With r2SCAN meta-GGA, we obtain for Lu substituting for Sr in ordered Sr0.25Ca0.75O (space group Pm-3m) (1 of 4 replaced) (remark: doubtful: the moment doesn't fit the electron count, so bands are partly filled on this k-mesh) a theoretical maximum gap around the Fermi energy of 3.922 eV and a theoretical energy gap between occupied and unoccupied states of 0.000 eV.

Calculations on Al4NP3 (space group Amm2) with HSE12 yield a theoretical maximum gap around the Fermi energy of 0.697 eV and a theoretical energy gap between occupied and unoccupied states of 0.697 eV.

Calculations on HfVF6 (space group Fm-3m) with DD-r2SCANH (remark: doubtful) yield a theoretical maximum gap around the Fermi energy of 6.441 eV.

With DFT-LDA, we obtain for B substituting for C in LaCO (space group C2/m) (1 in 8) a theoretical maximum gap around the Fermi energy of 1.793 eV and a theoretical energy gap between occupied and unoccupied states of 0.391 eV.

Calculations on a neutral vacancy on the Sb sublattice (next to 2 Al and 2 In) in ordered In0.25Al0.75As0.25Sb0.75 (space group Pm) (32-atom simulation cell) with HSE06 hybrid DFT yield a theoretical maximum gap around the Fermi energy of 0.546 eV, a theoretical energy gap between occupied and unoccupied states of 0.000 eV, a cell spin magnetic moment of 1 μB and a largest local magnetic moment (spin contribution) of 0.057 μB.

Calculations on a neutral Hg vacancy in Ba2HgPSb (space group P-1) (30-atom cell) with r2SCAN+D4 yield a theoretical maximum gap around the Fermi energy of 0.708 eV and a theoretical energy gap between occupied and unoccupied states of 0.708 eV.

With DFT-LDA, we obtain for Sr substituting for Na in Na2H6PtO6 (space group P-3) (25% Sr-doped) a theoretical maximum gap around the Fermi energy of 2.023 eV and a theoretical energy gap between occupied and unoccupied states of 0.000 eV.

With evGW0@r2SCAN, we obtain for YSc4InN6 (space group P-3m1) a theoretical maximum gap around the Fermi energy of 1.155 eV and a theoretical energy gap between occupied and unoccupied states of 1.155 eV.

With HSE06 hybrid DFT, we obtain for Li substituting for Te in paratellurite (tellurium dioxide) (6.25% Li-doped) a theoretical maximum gap around the Fermi energy of 1.817 eV, a theoretical energy gap between occupied and unoccupied states of 1.223 eV, a cell spin magnetic moment of 1 μB and a largest local magnetic moment (spin contribution) of 0.189 μB. Measurements on undoped TeO2 (α, P41212) find an optical gap of 3.75 eV.

With HSE06 hybrid DFT, we obtain for a neutral P vacancy (site 2 of 3) in Ga3P2As (space group C222) (24-atom cell) a theoretical maximum gap around the Fermi energy of 0.319 eV and a theoretical energy gap between occupied and unoccupied states of 0.000 eV.

Calculations on alpha-cesium antimony chloride (space group P-3m1) with DD-r2SCANH yield a theoretical maximum gap around the Fermi energy of 3.915 eV and a theoretical energy gap between occupied and unoccupied states of 3.915 eV. When Cs3Sb2Cl9 (P-3m1) is measured, the optical gap is 2.86 eV (295 K, UV-vis absorption).

With HISS, we obtain for Mn substituting for Ag (site 1 of 2) in Ag2TeS3 (space group Cc) (1 in 12) (remark: doubtful) a theoretical maximum gap around the Fermi energy of 0.820 eV.

Calculations on I substituting for Te (site 1 of 3) in Pb3SnSeTe3 (space group R3m) (1 of 12 replaced) with r2SCAN+rVV10 yield a theoretical maximum gap around the Fermi energy of 0.478 eV and a theoretical energy gap between occupied and unoccupied states of 0.000 eV.

With HSE06 hybrid DFT, we obtain for a neutral vacancy on the Si sublattice in YTiSi2O7 (space group C2) (33-atom simulation cell) a theoretical maximum gap around the Fermi energy of 3.037 eV, a theoretical energy gap between occupied and unoccupied states of 2.221 eV, a cell spin magnetic moment of 1 μB and a largest local magnetic moment (spin contribution) of 0.698 μB.

Calculations on a neutral Br-on-Cl antisite in Cs4HClBr2 (space group P2/m) (32-atom cell) with HSE06 hybrid DFT yield a theoretical maximum gap around the Fermi energy of 4.190 eV and a theoretical energy gap between occupied and unoccupied states of 4.190 eV.

Calculations on Sn5Ge3Si4 (space group P3m1) with HSE06 hybrid DFT yield a theoretical maximum gap around the Fermi energy of 0.237 eV and a theoretical energy gap between occupied and unoccupied states of 0.237 eV.

With HSE06 hybrid DFT, we obtain for a neutral interstitial O atom in chalcopyrite zinc germanium nitride (32-atom simulation cell) a theoretical maximum gap around the Fermi energy of 2.786 eV and a theoretical energy gap between occupied and unoccupied states of 2.786 eV. When undoped ZnGeN2 (Pna21) is measured, the band gap is 3.3 eV (approximate value).

Calculations on I substituting for Te (site 2 of 3) in ordered CdSe0.375Te0.625 (space group Cm) (1 of 10 replaced) with DFT (PBEsol) yield a theoretical maximum gap around the Fermi energy of 0.458 eV and a theoretical energy gap between occupied and unoccupied states of 0.000 eV.

With r2SCAN0, we obtain for C substituting for O (next to 1 Ge) in Bi2Ge3O9 (space group P63/m) (1 in 18) a theoretical maximum gap around the Fermi energy of 4.125 eV, a theoretical energy gap between occupied and unoccupied states of 4.125 eV, a cell spin magnetic moment of 2 μB and a largest local magnetic moment (spin contribution) of 0.871 μB.

Calculations on ordered Cs1.5Rb0.5Te (space group P-4m2) with r2SCAN meta-GGA yield a theoretical maximum gap around the Fermi energy of 2.129 eV and a theoretical energy gap between occupied and unoccupied states of 2.129 eV.

Calculations on a neutral P interstitial in SrGeP2O8 (space group C2/c) (48-atom cell) with vdW-DF (remark: doubtful) yield a theoretical maximum gap around the Fermi energy of 1.453 eV.

With DD-PBE0, we obtain for Cd substituting for Zr in scheelite-type zirconium germanate (1 of 4 replaced) a theoretical maximum gap around the Fermi energy of 4.393 eV, a cell spin magnetic moment of 2 μB and a largest local magnetic moment (spin contribution) of 0.377 μB.

With optB86b-vdW, we obtain for a neutral vacancy on the Hf sublattice in ordered Hf0.5Zr0.25Ti0.25O2 (space group P-42m) (24-atom simulation cell) a theoretical maximum gap around the Fermi energy of 2.887 eV and a theoretical energy gap between occupied and unoccupied states of 0.000 eV.

With HSE06+D3(BJ), we obtain for a neutral interstitial F atom in La2H2Cl3I (space group P3m1) (32-atom simulation cell) (remark: doubtful: a hybrid seldom loses a moment, so this one has probably kept a false state from its start) a theoretical maximum gap around the Fermi energy of 4.295 eV, a theoretical energy gap between occupied and unoccupied states of 0.000 eV, a cell spin magnetic moment of 0.000 μB and a largest local magnetic moment (spin contribution) of 0.000 μB.